Calculated properties

Formula & Symmetry & Case & Functional & Remark & Result & measured \\
\hline
PrFeO3 & Pnma & - & HSE06 hybrid DFT & 4f levels left out & computed bandgap 3.64 eV & band gap 1.99 eV (powder, diffuse reflectance) \\
Co2V3O8 & R-3 & - & r2SCAN+U & - & mean atomic volume 10.9 A^3/atom & - \\
CoTi2Se4 & C2/m & - & r2SCAN meta-GGA & - & ΔHf -1.09 eV per atom & - \\
Bi3SBr7 & P3m1 & - & r2SCAN+D4 & - & computed bandgap 2.58 eV & - \\
Cs3SbS2F4 & P1, triclinic & start: HSE06 & G₀W₀@HSE06 & - & smallest direct quasiparticle gap from G0W0 on top of HSE06 4.25 eV; G0W0 offset of the lowest direct gap above the band gap (HSE06 starting point) 0.00 eV & - \\
MnO2 & Fd-3m & compare: structure & BEEF-vdW & - & DFT formation energy E_form (BEEF-vdW) -1.649 eV per atom; BEEF-vdW ensemble spread in E_form 0.231 eV per atom; uncertainty in the energy above the trial's reported lower-energy polymorph 71 meV per atom; proportion of the ensemble in which it is energetically favoured over the lower-lying structure from its trial report 27 % & MnO2 (phase not stated): formation enthalpy -520.1 kJ/mol (298 K) \\
NaCl (common salt) & P6_3/mmc, hexagonal & - & r2SCAN meta-GGA & - & computed minimum direct band gap 5.46 eV & NaCl (Fm-3m): band gap 8.6 eV (298 K) \\
Ca5SbAs2 & I4/mcm & - & GGA-PBE & - & ρ_calc 3.45 g/cm³; energy relative to the most stable decomposition products -9 meV per atom; cohesive energy of the solid 3.36 eV per atom & - \\
CrYS3 & Pnma, orthorhombic & - & r2SCAN+rVV10 & the magnetic order is undecided & largest atomic magnetic moment 2.67 Bohr magnetons; net magnetization 0.00 T; lowest energy among non-FM spin configurations, referenced to FM 0.0 meV per magnetic atom & - \\
Pb9Cs4 & I4mm, tetragonal & - & r2SCAN with spin-orbit coupling & - & Rashba coupling strength αR at the bottom of the conduction band in r2SCAN 1.11 eV Å; single-axis share of the spin texture at the conduction band minimum in r²SCAN 50 %; overall weight of one spin axis in the CB-edge spin texture with the r2SCAN meta-GGA 50 %; valence-band-edge valley splitting calculated with r²SCAN 0.000 meV & - \\
MnOCl (manganese(III) oxychloride) & Pmmn, orthorhombic & - & r2SCAN+rVV10 & - & mean atomic volume 16.0 A^3/atom & - \\
H5P3O10 & P1, triclinic & - & PET-MAD, harmonic (on a structure that the potential relaxed and DFT didn't) & - & minimum optical mode frequency at Γ from a machine-learning force field (MLFF, imaginary modes negative) 72 cm⁻¹; MLIP highest zone-center phonon frequency without the non-analytical correction 3312 cm⁻¹; minimum phonon frequency over cell-doubling q-points with a machine-learned interatomic potential (negative values denote imaginary frequencies) 32 cm⁻¹; maximum phonon frequency (machine-learning potential) 3333 cm⁻¹ & - \\
GeReF8 & P4/mmm, tetragonal & - & r2SCAN meta-GGA & - & computed minimum direct band gap 1.55 eV & - \\
ReNiO4 & C2/m, monoclinic & - & r2SCAN meta-GGA & - & largest atomic magnetic moment 1.55 Bohr magnetons; net magnetization 0.00 T; lowest energy among non-FM spin configurations, referenced to FM -44 meV per magnetic atom & - \\
MnKAs & P4/nmm, tetragonal & - & r2SCAN meta-GGA & - & ρ_calc 3.77 g/cm³; energy relative to the most stable decomposition products -154 meV per atom; cohesive energy of the solid 3.01 eV per atom & - \\
WCoN2 & P6_3mc, hexagonal & - & r2SCAN meta-GGA & - & net magnetic moment μ 0.00 Bohr magnetons per atom & - \\
FeMnAs & P-62m, hexagonal & transition: Curie & PBE force theorem & - & Curie–Weiss temperature from the magnetic force theorem 982 K; width of the magnon spectrum from force-theorem calculations 388 meV; magnon stiffness calculated with the force theorem 381 meV Å² & - \\
Li2CrCl4 & Cmmm & - & GGA-PBE & - & net magnetic moment μ 0.00 Bohr magnetons per atom & - \\
PbAuSiTe3 & C2/m & - & rev-vdW-DF2 & - & mean atomic volume 32.8 A^3/atom & - \\
BaMg2Ag2 & I4/mmm & - & GGA-PBE & - & ρ_calc 4.78 g/cm³; energy relative to the most stable decomposition products 43 meV per atom; cohesive energy of the solid 2.17 eV per atom; N(EF) 0.48 per eV per atom & - \\
AlZnSbTe & Pmc2_1, orthorhombic & - & r2SCAN+rVV10 & - & ΔHf -0.38 eV per atom & - \\
AuLuTe2 & R-3m, rhombohedral & - & r2SCAN+rVV10 & - & ρ_calc 9.45 g/cm³; cohesive energy of the solid 4.04 eV per atom; N(EF) 0.041 per eV per atom & - \\
NaBS2O8 & P222, orthorhombic & - & G₀W₀@r2SCAN & - & lowest direct QP gap from one-shot GW starting from r2SCAN 10.18 eV; r2SCAN-based G0W0 direct–fundamental gap difference 0.17 eV & - \\
NaBa2VO6 & I4/mcm, tetragonal & - & an optimally tuned hybrid with spin-orbit coupling & - & computed bandgap 5.17 eV & - \\
Ir2BeAl & Fm-3m & - & r2SCAN meta-GGA & - & net magnetic moment μ 0.00 Bohr magnetons per atom & - \\
NbCo2Al5 & I4/mmm & - & r2SCAN meta-GGA & - & mean atomic volume 13.5 A^3/atom & - \\
SrCuScS3 & P21/m & - & HSEsol & - & ΔHf -1.85 eV per atom & - \\
beta-tetraphosphorus pentasulfide & - & - & r2SCAN+rVV10 & - & ρ_calc 2.28 g/cm³; energy relative to the most stable decomposition products 18 meV per atom; cohesive energy of the solid 3.47 eV per atom & density 2.26 g/cm³ (β, single crystal, X-ray density, X-ray diffraction) \\
gamma′-trinickel aluminide & Pm-3m, cubic & - & r2SCAN meta-GGA & - & ΔHf -0.42 eV per atom & formation enthalpy -153 kJ/mol (298 K, Knudsen effusion mass spectrometry) \\
Be5Os2La2I & P-3m1, trigonal & - & r2SCAN+rVV10 & - & ρ_calc 7.68 g/cm³; energy relative to the most stable decomposition products 119 meV per atom; cohesive energy of the solid 5.03 eV per atom; N(EF) 0.37 per eV per atom & - \\
CoFeNaAs2 & P2_1/m, monoclinic & - & GGA-PBE & - & computed bandgap 0.00 eV & - \\
PtBi2O2 & I4/mmm, tetragonal & - & r2SCAN+rVV10 & - & ρ_calc 12.53 g/cm³; cohesive energy of the solid 4.04 eV per atom; N(EF) 0.022 per eV per atom & - \\